- PtNi$_{5}$ (P$\bar{6}$m2), -1.5% biaxial strain in the (0001) plane: PBEsol+SOC N(E) within ~0.2 eV of E$_{F}$ 2.006 states/eV per atom, largest atomic spin magnetic moment 0.667 Bohr magnetons, maximum on-site orbital magnetic moment (absolute value) 0.059 Bohr magnetons
- Sc$_{2}$HgIn (Fm$\bar{3}$m): BEEF-vdW N(E) within ~0.2 eV of E$_{F}$ 1.025 states/eV per atom, average band velocity magnitude at E$_{F}$ 2.261 10⁵ m/s
- CaAg$_{5}$ (F$\bar{4}$3m): HSE N(E) within ~0.2 eV of E$_{F}$ 0.360 states/eV per atom
- Na$_{2}$HgTe$_{2}$ (P2$_{1}$/m), on the lattice of In2HgTe2: r²SCAN N(E) within ~0.2 eV of E$_{F}$ 0.618 states/eV per atom
- TaW$_{3}$Ru$_{2}$ (Cmm2): GGA-PBEsol N(E) within ~0.2 eV of E$_{F}$ 0.924 states/eV per atom, direction-averaged ω$_{p}$ 5.274 eV, (ρλ)_avg over directions 8.783 10⁻¹⁶ Ω m²
- Mn$_{2}$N (dimanganese nitride) (P6$_{3}$/mmc), +2.4% biaxial strain in the (0001) plane: r²SCAN N(E) within ~0.2 eV of E$_{F}$ 0.780 states/eV per atom, ΔE vs. the undeformed cell 19.05 meV atom⁻¹, average in-plane stress (tensile positive) 14.44 GPa
- MgLu$_{3}$O (Pm$\bar{3}$m), +2% biaxial strain in the (111) plane: SCAN+rVV10 N(E) within ~0.2 eV of E$_{F}$ 0.506 states/eV per atom, ΔE vs. the undeformed cell 7.433 meV atom⁻¹, average in-plane stress (tensile positive) 3.535 GPa
- MgRuGa (Pmmm): r²SCAN+SOC N(E) within ~0.2 eV of E$_{F}$ 0.563 states/eV per atom
- PtCo$_{2}$Al (I$\bar{4}$m2): GGA-PBEsol N(E) within ~0.2 eV of E$_{F}$ 1.041 states/eV per atom, average band velocity magnitude at E$_{F}$ 2.243 10⁵ m/s, spin polarisation near the Fermi level -63.11 %, VRH shear modulus G 75.21 GPa, VRH-averaged elastic modulus E 201.9 GPa, elastic stiffness coefficient c$_{11}$ 269.4 GPa
- Ti$_{2}$Ru (I4/mmm): rev-vdW-DF2 N(E) within ~0.2 eV of E$_{F}$ 1.000 states/eV per atom, average band velocity magnitude at E$_{F}$ 3.094 10⁵ m/s
- Y$_{2}$NiN$_{2}$ (I4/mmm): OFR2 N(E) within ~0.2 eV of E$_{F}$ 0.223 states/eV per atom
- CdTi$_{2}$Mo (P4/mmm): r²SCAN N(E) within ~0.2 eV of E$_{F}$ 0.864 states/eV per atom, average band velocity magnitude at E$_{F}$ 3.060 10⁵ m/s, direction-averaged ω$_{p}$ 3.869 eV, Drude plasma frequency for light polarized in the basal plane 3.898 eV, (ρλ)_avg over directions 12.54 10⁻¹⁶ Ω m², resistivity–mean free path product in the basal plane 12.30 10⁻¹⁶ Ω m²
- Heusler MnPd$_{2}$In, -0.75% biaxial strain in the (001) plane: GGA-PBEsol N(E) within ~0.2 eV of E$_{F}$ 0.478 states/eV per atom, average band velocity magnitude at E$_{F}$ 6.925 10⁵ m/s, spin polarisation near the Fermi level -22.47 %, largest atomic spin magnetic moment 3.956 Bohr magnetons, ΔE vs. the undeformed cell 0.356 meV atom⁻¹, average in-plane stress (tensile positive) -0.205 GPa; vs measured: unstrained MnPd2In (Fm-3m): ordered moment = 4.3 μB (powder, for Mn, neutron diffraction)
- La$_{2}$Ni$_{3}$Si (P$\bar{6}$m2): r²SCAN-L N(E) within ~0.2 eV of E$_{F}$ 0.679 states/eV per atom
- LuO3 (Cmcm), +1% biaxial strain in the (001) plane: GGA-PBEsol N(E) within ~0.2 eV of E$_{F}$ 1.126 states/eV per atom, ΔE vs. the undeformed cell 0.985 meV atom⁻¹, average in-plane stress (tensile positive) 1.341 GPa
- LuSbS (I4/mmm), on the lattice of LuSbSe: GGA-PBEsol N(E) within ~0.2 eV of E$_{F}$ 0.079 states/eV per atom